Tl5Cu14Se10 (C2/m): calculated and measured properties

Volume. Calculations give 20.04 Å³/atom with r2SCAN meta-GGA and 19.49 Å³/atom with r2SCAN+rVV10. Measurements give 20.10 Å³/atom (293 K, diffraction).